Computed values

## Ba2Cd in I4/mmm, (110) surface, 11.9 Å film
HSE06 results
work function Φ: 2.49 eV

## inverse Heusler CoFe2Ge(110), 6.0 Å slab
HSE06 results
work function Φ: 4.56 eV

## full-Heusler Ni2SnTi(110), 6.4 Å slab
N12 results
work function Φ: 4.04 eV

## CY2(001) in Fd-3m, no. 227, 12.8 Å slab
r2SCAN+SOC results
work function Φ: 2.83 eV
experiment: CY2 (R-3m): work function = 2.9 eV (polycrystal, photoelectron spectroscopy)

## BiMg5(10-10) in R32, no. 155, 8.0 Å slab
HSE03 results
work function Φ: 3.42 eV

## AlTi5Zn4(110) in P4/mmm, no. 123, 4.0 Å slab
HSE06 results
work function Φ: 3.90 eV

## IrRhIn2 in Fm-3m, (110) surface, 9.1 Å film
r2SCAN results
work function Φ: 4.78 eV

## BiIn(010) in Pmmn, no. 59, 11.3 Å slab
PBEsol results
work function Φ: 4.09 eV